First-principles data

| Compound | Space group | System | observed | Theory | Remark | Top optical phonon [cm⁻¹] |
|---|---|---|---|---|---|---|
| trigonal CdZnSeTe | #156 | same cell size and shape as MgZnSeTe | - | DFT-PBEsol | without LO-TO splitting | 216 |
| iron tantalum selenide FeTaSe₄ | - | 2D sheet, +2.4% uniaxial strain along the shortest lattice vector | - | DFT-PBE | without LO-TO splitting | 306 |
| anatase (titanium dioxide) | - | (001) plane strained biaxially by +3% | unstrained TiO2 (anatase, I41/amd): highest zone-centre phonon 639 cm⁻¹ (powder, Raman) | DFT-PBEsol | without LO-TO splitting | 558 |
| w-indium nitride | - | - | InN (F-43m): highest zone-centre phonon 457 cm⁻¹ (film, Raman scattering) | PET-OMAD-S (machine-learned potential) | without LO-TO splitting | 555 |
| perovskite-type Mn₄C | - | - | - | PET-OMat-S (machine-learned potential) | without LO-TO splitting | 742 |
| NaCl-type magnesium telluride | - | - | MgTe (phase not stated): zone-centre TO phonon 235 cm⁻¹ (300 K, Raman spectroscopy) | DFT-PBEsol | without LO-TO splitting | 157 |
| tetragonal zinc cadmium sulfide Zn₄CdS₅ | #119 | - | - | SevenNet-0 (machine-learned potential) | without LO-TO splitting | 289 |
| tetragonal strontium hafnium lead oxide Sr₂HfPbO₆ | #87 | - | - | MACE-MPA-0 (machine-learned potential) | without LO-TO splitting | 724 |